compound  symmetry  case  experiment  theory  remark  result
tetragonal LaZnGa2Al4  P4/mmm, No. 123  -  -  DFT-PBEsol  -  single-crystal elastic constant C44 59.08 GPa; Poisson's ratio (Voigt–Reuss–Hill average) 0.246; aggregate compressional wave velocity VP 5.352 km s⁻¹; aggregate shear-wave velocity VS 3.106 km s⁻¹; Debye temperature from elastic constants 384.9 K
tetragonal FeCo2Rh  I-4m2, No. 119  -  -  SevenNet-l3i5 (machine-learned potential)  -  single-crystal elastic constant C44 66.28 GPa; Poisson's ratio (Voigt–Reuss–Hill average) 0.344
tetragonal Ta2MnAu9  P4/mmm, No. 123  -  -  PET-OMat-S (machine-learned potential)  -  single-crystal elastic constant C44 19.04 GPa; Poisson's ratio (Voigt–Reuss–Hill average) 0.445; aggregate compressional wave velocity VP 2.984 km s⁻¹; aggregate shear-wave velocity VS 0.941 km s⁻¹; Debye temperature from elastic constants 122.0 K
tetragonal CH4N2Se  P4/nmm, No. 129  -  -  SevenNet-0+D3(BJ) (machine-learned potential)  doubtful: it relaxed to a cell whose proportions differ from the given one's by over 8%  single-crystal elastic constant C44 8.11 GPa; Poisson's ratio (Voigt–Reuss–Hill average) 0.312
tetragonal FePdNi6  P4/mmm, No. 123  -  -  PET-OMat-S (machine-learned potential)  -  single-crystal elastic constant C44 122.8 GPa; Poisson's ratio (Voigt–Reuss–Hill average) 0.300; aggregate compressional wave velocity VP 5.663 km s⁻¹; aggregate shear-wave velocity VS 3.026 km s⁻¹; Debye temperature from elastic constants 445.7 K
Ag2CuIn  P3m1  -  -  PET-MAD-S 1.6 (machine-learned potential)  -  single-crystal elastic constant C44 40.33 GPa; Poisson's ratio (Voigt–Reuss–Hill average) 0.352; aggregate compressional wave velocity VP 3.549 km s⁻¹; aggregate shear-wave velocity VS 1.694 km s⁻¹; Debye temperature from elastic constants 218.8 K
Cr  Im-3m  -  C44 = 101 GPa (single crystal), Poisson's ratio = 0.21 (polycrystal, 295 K), longitudinal speed of sound = 6608 m/s (293 K), transverse speed of sound = 4.03 km/s (polycrystal, 293 K), Debye temperature = 630 K (compiled low-temperature limit)  DFT-PBEsol  -  single-crystal elastic constant C44 106.0 GPa; Poisson's ratio (Voigt–Reuss–Hill average) 0.296; aggregate compressional wave velocity VP 7.735 km s⁻¹; aggregate shear-wave velocity VS 4.164 km s⁻¹; Debye temperature from elastic constants 620.1 K
rhombohedral BeHg3S2Te2  R3m, No. 160  -  -  DFT-PBEsol  -  single-crystal elastic constant C44 12.78 GPa; Poisson's ratio (Voigt–Reuss–Hill average) 0.361; aggregate compressional wave velocity VP 3.192 km s⁻¹; aggregate shear-wave velocity VS 1.489 km s⁻¹; Debye temperature from elastic constants 167.3 K
tetragonal FeAl2B2  P4/mbm, No. 127  -  -  SevenNet-0 (machine-learned potential)  -  single-crystal elastic constant C44 61.84 GPa; Poisson's ratio (Voigt–Reuss–Hill average) 0.297; aggregate compressional wave velocity VP 7.681 km s⁻¹; aggregate shear-wave velocity VS 4.129 km s⁻¹; Debye temperature from elastic constants 647.6 K
trigonal CsMgIrCl6  P312, No. 149  -  -  SevenNet-l3i5+D3(BJ) (machine-learned potential)  -  single-crystal elastic constant C44 5.35 GPa; Poisson's ratio (Voigt–Reuss–Hill average) 0.360; aggregate compressional wave velocity VP 3.075 km s⁻¹; aggregate shear-wave velocity VS 1.437 km s⁻¹; Debye temperature from elastic constants 156.6 K
trigonal GaAl2Bi3  P3m1, No. 156  on the lattice of GaAl2Sb3  -  PET-OMat-S (machine-learned potential)  -  single-crystal elastic constant C44 17.46 GPa; Poisson's ratio (Voigt–Reuss–Hill average) 0.349; aggregate compressional wave velocity VP 3.562 km s⁻¹; aggregate shear-wave velocity VS 1.713 km s⁻¹; Debye temperature from elastic constants 184.2 K
rhombohedral ordered Zn0.4Hg0.6S0.2Se0.8  R3m, No. 160  -  -  MACE-MPA-0 (machine-learned potential)  -  single-crystal elastic constant C44 12.96 GPa; Poisson's ratio (Voigt–Reuss–Hill average) 0.352; aggregate compressional wave velocity VP 3.110 km s⁻¹; aggregate shear-wave velocity VS 1.486 km s⁻¹; Debye temperature from elastic constants 165.6 K